Simulation summary

| Compound | Symmetry | Case | observed | Method | Result |
|---|---|---|---|---|---|
| TaI4Br | C2/c | - | - | r2SCAN+D4 | formation energy -0.61 eV per atom |
| RaCa2Bi2 | P-3m1 | - | - | HSE06 with spin-orbit coupling | calculated band gap 1.12 eV |
| Mg-Pb compound Mg5Pb | R-3m | - | - | r²SCAN | density 3.73 g/cm³; energy above competing phases 72 meV/atom; cohesive energy 1.91 eV/atom; states at Fermi level 0.36 per eV per atom |
| NiTeS | P2_1 | - | - | r2SCAN+rVV10 | volume 20.0 Å³ per atom |
| Heusler Pd2HfAl | - | - | - | PBE | magnetic moment 0.00 μB per atom |
| InOF | Cmmm | - | InOF (Fddd): volume = 12.48 Å³/atom (diffraction) | r²SCAN | volume 13.7 Å³ per atom |
| Zr-Ti-Bi compound Zr3Ti2Bi3 | P6_3/mcm | - | - | r²SCAN | volume 22.2 Å³ per atom |
| iron vanadium fluoride (FeVF4) | P2_1/c | - | - | r2SCAN+U | largest atomic moment 3.46 μB; magnetisation 0.00 T; lead of parallel spins over the best other order -14 meV per magnetic atom |
| thorium ruthenium carbide (ThRu3C) | Pm-3m | spin-unpolarized | - | r²SCAN | bulk modulus 236 GPa |
| GaGeTe | P-3m1 | - | - | r2SCAN+rVV10 | magnetic moment 0.00 μB per atom |
| iron titanium oxide (Fe3TiO6) | P1 | - | - | PET-OMat, quasi-harmonic to first order, on a structure that the potential relaxed and DFT didn't | mean linear thermal expansion at 300 K by a learned potential 12.7 10⁻⁶/K; mean linear thermal expansion from 300 to 1000 K by a learned potential 15.1 10⁻⁶/K; mean Grüneisen parameter at 300 K by a learned potential 1.96; thermal pressure coefficient at 300 K by a learned potential 6.02 MPa/K; thermal expansion along a at 300 K by a learned potential 11.5 10⁻⁶/K; thermal expansion along b at 300 K by a learned potential 11.5 10⁻⁶/K |
| lithium lanthanum oxide (LiLaO2) | I4_1/amd | - | - | r2SCAN+rVV10 | magnetic moment 0.00 μB per atom |
| LiCoPO4 | Pc | - | - | r2SCAN+U | density 3.17 g/cm³ |
| chalcopyrite CuAlS2 | - | - | - | a fit to the RPA's screening (on r2SCAN's bands) | inverse range of the screening 1.29 Å⁻¹ |
| La-Co-Pt-Al compound LaCoPtAl5 | Imm2 | - | - | r²SCAN | magnetic moment 0.00 μB per atom |
| nickel titanium iridium oxide (Ni2TiIrO6) | R3 | - | - | r²SCAN | largest atomic moment 1.49 μB; magnetisation 0.35 T; size of the spin polarisation at Fermi level 100 %; lead of parallel spins over the best other order 34 meV per magnetic atom |
| sodium iron molybdenum oxide (Na2Fe2MoO5) | P-1 | - | - | r2SCAN+U | volume 10.8 Å³ per atom |
| Ni2Mn2O5(OH)3 | P1 | - | - | r2SCAN+rVV10 | density 5.13 g/cm³; energy above competing phases 24 meV/atom; cohesive energy 4.61 eV/atom; states at Fermi level 0.07 per eV per atom |
| lithium cobalt oxide (LiCo5O6) | C2/m | - | - | r2SCAN+U | volume 9.4 Å³ per atom |
| lithium tantalum sulfide (LiTa2S4) | P-3m1 | - | - | r²SCAN | magnetic moment 0.00 μB per atom |
| TlSbO2 | C2/c | - | - | r2SCAN+rVV10 | magnetic moment 0.00 μB per atom |
| Ag12Te5S2 | P-3m1 | - | - | PBE | density 7.47 g/cm³; cohesive energy 2.50 eV/atom; states at Fermi level 0.38 per eV per atom |
| sodium copper arsenide (NaCu6As3) | Cm | - | - | r²SCAN | formation energy -0.12 eV per atom |
| SrBe(OH)4 | Cc | - | - | r2SCAN+rVV10 | density 3.18 g/cm³; energy above competing phases 35 meV/atom; cohesive energy 4.57 eV/atom |